Calculated properties

With HSE06, we obtain for LaBiFe₂O₆ (space group No. 146) a calculated direct gap Eg^dir of 3.43 eV. Experimentally, LaBiFe2O6 (orthorhombic perovskite, Pnma) has a band gap of 2.17 eV (ceramic, UV-Vis-NIR diffuse reflectance).

Calculations on Hf₂VAu (space group No. 51) with r2SCAN yield a cell volume per atom of 19.1 A^3/atom.

Calculations on AgMnSbO₄F₂ (space group No. 2) with r2SCAN+U+rVV10 yield a crystallographic density Dx of 6.15 g/cm³ and an energy above the lowest-energy combination of other phases of -4 meV per atom.

Calculations on Sr₃ZnTcO₆ (space group No. 167) with r2SCAN yield a magnetic moment per atom of 0.00 Bohr magnetons per atom.

Calculations on Ba₂HfReN₅ (space group No. 62) with PET-MAD, harmonic, on a structure that the potential relaxed and DFT didn't yield a minimum optical mode frequency at Γ from a machine-learning force field (MLFF, imaginary modes negative) of 42 cm-1, a ML-potential frequency of the top Gamma-point phonon excluding the LO shift of 1249 cm-1, a lowest phonon frequency at cell-doubling wavevectors from a machine-learning potential (negative if imaginary) of 27 cm-1, a largest imaginary phonon frequency from a machine-learning potential (given as negative, 0 if none) of 0 cm-1, a highest phonon frequency from a machine-learned interatomic potential of 1251 cm-1 and a MLIP-predicted mean phonon wavenumber of 335 cm-1.

Calculations on BiAuOF₂ (space group No. 11) (spin-unpolarized) with r2SCAN+rVV10 yield a ΔEf of -1.53 eV per atom.

With r2SCAN, we obtain for MgW₂MoN₆ (space group No. 194) a modulus of rigidity of 222 GPa and a modulus of elasticity of 541 GPa.

With r2SCAN+rVV10, we obtain for Ge₂MoS₇ (space group No. 3) a ΔEf of -0.50 eV per atom.

Calculations on CoNi₂P (space group No. 185) with r2SCAN+rVV10 yield a site magnetic moment (max.) of 1.26 μ_B, a μ0M of 0.00 T, an absolute DOS spin polarization at EF of 0.00 % and a FM stabilisation energy against the most favourable competing order of -13 meV per magnetic atom.

Calculations on Ta₃O₄N (space group No. 2) with r2SCAN yield a magnetic moment per atom of 0.00 Bohr magnetons per atom.

With r2SCAN, we obtain for the (010) facet of Mn₅PdPt₄ (space group No. 12) a vacuum work function of 4.41 eV.

With r2SCAN, we obtain for Ca₂Cu₂Si (space group No. 15) a crystallographic density Dx of 4.01 g/cm³, an energy above the lowest-energy combination of other phases of 27 meV per atom, an E_coh of 3.65 eV per atom and a density of states at the Fermi energy of 0.25 per eV per atom.

Calculations on Zn3TeSe2O4 (space group P21) with r2SCAN+rVV10 yield a cell volume per atom of 16.2 A^3/atom.

With r2SCAN+rVV10, we obtain for Ru3AlSb4 (space group Pm) a cell volume per atom of 19.3 A^3/atom.

With r2SCAN, we obtain for the (311) facet of nickel disilicide (space group No. 225) (spin-unpolarized) a vacuum work function of 4.98 eV. As measured, NiSi2 (Fm-3m) has a work function of 5.03 eV.

With the tool for HSE06 with many-body dispersion, we obtain for PdSe2I6 (space group P-1) (scheme: MBD-FI, parts: chains) an inter-chain binding energy per unit length from dispersion-uncorrected HSE06 of -20 meV/Å.

With r2SCAN, we obtain for InZr₃N₅ (space group No. 2) a cell volume per atom of 13.5 A^3/atom.

Calculations on MgZrAs₂Se₆ (space group No. 12) with r2SCAN+rVV10 yield a ΔEf of -0.79 eV per atom.

With r2SCAN, we obtain for FeTeSe (space group No. 31) a modulus of rigidity of 33 GPa and a modulus of elasticity of 83 GPa.

With r2SCAN, we obtain for Sr₂Ga₂SiO₇ (space group No. 4) a magnetic moment per atom of 0.00 Bohr magnetons per atom.

Calculations on Fe₆CoPt₂ (space group No. 139) with r2SCAN yield a compression modulus of 194 GPa.

Calculations on Tm₂GeTe₄ (space group No. 13) with r2SCAN+rVV10 yield a crystallographic density Dx of 6.99 g/cm³ and an energy above the lowest-energy combination of other phases of 22 meV per atom.

With r2SCAN+U+rVV10, we obtain for YBiCoO4(O2) (space group P-1) a site magnetic moment (max.) of 1.12 μ_B, a μ0M of 0.05 T and a FM stabilisation energy against the most favourable competing order of -20 meV per magnetic atom.

Calculations on Ni₂Al₂O₅ (space group No. 51) with r2SCAN+U yield a cell volume per atom of 9.4 A^3/atom.